Computed values

[DFT (LDA)] hcp zirconium, Nb at a substitutional site, 1 out of 36: density of electronic states g(E) within roughly 0.4 eV on either side of the Fermi level = 1.259 states/eV per atom
[DFT-PBEsol] CrNb₂CN₂(001) surface [Immm], 18.4 Å thick layer: net magnetic moment μ = 0.4 μB per atom
[DFT-PBEsol] Ga-Al compound GaAl₆ [R3̄m], Pb incorporated on the Al sublattice (site 2 of 3), 1 out of 24 (remark: doubtful): density of electronic states g(E) within roughly 0.4 eV on either side of the Fermi level = 0.374 states/eV per atom
[Tersoff (force field)] CSi2 [C2/m], (010) surface, 8.1 Å film: specific surface energy = 1.6 J/m2
[DFT-r2SCAN] cobalt nickel silicide Co₂NiSi₆ [I4/mmm], (100) face, 3.8 Å thick layer: vacuum work function = 4.8 eV
[DFT-r2SCAN] Hf₂TiCN₂(112̄0) surface [P3m1], 7.9 Å thick layer: vacuum work function = 3.2 eV
[rSCAN] Sr-Ga compound SrGa₄ [I4/mmm], (100) face, 8.8 Å thick layer (remark: doubtful: it includes the strain energy of another functional's geometry): specific surface energy = 0.7 J/m2
[DFT-PBE] FeTaO₄ (iron(III) tantalate) [P2₁/c], neutral Ta vacancy, supercell of 36 atoms: average displacement of first-nearest-neighbor atoms away from the defect site = 0.193 Å, maximum host-atom displacement = 0.381 Å
[LAK] indium gallium aluminum phosphide In₃Ga₂AlP₆ [P3m1], neutral Ga self-interstitial, supercell of 36 atoms (remark: doubtful): net spin magnetisation per cell = 0.375 μB, largest atomic spin magnetic moment = 0.051 μB
[HSE06@PBE] HfZr3O8 [Amm2]: calculated largest gap near E_F = 6.180 eV, calculated energy of the lowest unoccupied state relative to the highest occupied state = 6.180 eV
[DFT-r2SCAN] TaMoCN [P3m1]: density of electronic states g(E) within roughly 0.4 eV on either side of the Fermi level = 0.314 states/eV per atom
[DFT-PBE] indium aluminum oxide InAlO₃ [R3̄c]: atomic volume = 10 Å³ per atom
[DFT-PBEsol] calcite-type cobalt(II) carbonate, In incorporated on the Co sublattice, 1 out of 8 (remark: not the ground state): net spin magnetisation per cell = 20 μB, largest atomic spin magnetic moment = 2.462 μB
[SCAN] Cd3Zn2S3Se2 [R3m], (11-20) surface, 4.1 Å film: calculated minimum direct energy gap = 2.560 eV
[DFT-PBE] CaMgH4 [P21/m]: cell parameter a = 5.864 Å, unit-cell edge length b = 3.652 Å, length of lattice vector c = 6.110 Å, theoretical density = 1.765 g/cm³, mean nearest-neighbour distance = 2.016 Å, angle β between the conventional lattice vectors a and c = 100.3 degrees
[SevenNet-l3i5 (machine-learned potential)] rubidium iridium fluoride Rb₂IrF₆ [P3̄m1], neutral Ir self-interstitial, 27-atom supercell, referenced to the pure elements: formation energy E_f = 4.0 eV
[rVV10] VSi₂ (vanadium disilicide), slab cut parallel to the (001) plane, roughly 10 Å in thickness, outermost V sites occupied by Hf: vacuum work function = 3.5 eV
[MS2] ordered In₀.₄Al₀.₆As(100) surface [Imm2], 8.3 Å thick layer: ionisation energy = 5.5 eV
[HSE06@PBE] germanium-III: calculated largest gap near E_F = 0.824 eV, calculated energy of the lowest unoccupied state relative to the highest occupied state = 0.824 eV
[HSE06@PBE] Li2O [Fm-3m]: calculated largest gap near E_F = 6.667 eV, calculated energy of the lowest unoccupied state relative to the highest occupied state = 6.667 eV; vs experiment: band gap = 8.0 eV (single crystal)
[DFT (LDA)] thortveitite (scandium disilicate), (110) face, 5.0 Å thick layer: mean nearest-neighbour distance = 1.697 Å, film thickness (nucleus to nucleus) = 4.008 Å, minimum interatomic distance = 1.622 Å
[PBEsol0] Pb2ZrTiO6 [Pmm2], P substituting for O (next to 2 Zr), 8.33% P: calculated largest gap near E_F = 1.132 eV, calculated energy of the lowest unoccupied state relative to the highest occupied state = 0.000 eV, largest atomic spin magnetic moment = 0.309 μB
[DFT-PBE] lanthanum ruthenium phosphide LaRu₂P₂ [I4/mmm], (101) face, 11.4 Å thick layer: vacuum work function = 4.6 eV
[PBE+D3(BJ)] NbBr₄ (niobium tetrabromide) [C2/m]: theoretical density = 4.773 g/cm³, mean nearest-neighbour distance = 2.537 Å, cell parameter a = 12.36 Å, unit-cell edge length b = 7.151 Å, length of lattice vector c = 8.699 Å, angle β between the conventional lattice vectors a and c = 131.7 degrees; vs experiment: b = 7.182 Å (298 K, powder X-ray diffraction, on the paper's own axes); NbBr4 (orthorhombic): density = 4.86 g/cm³ (X-ray density)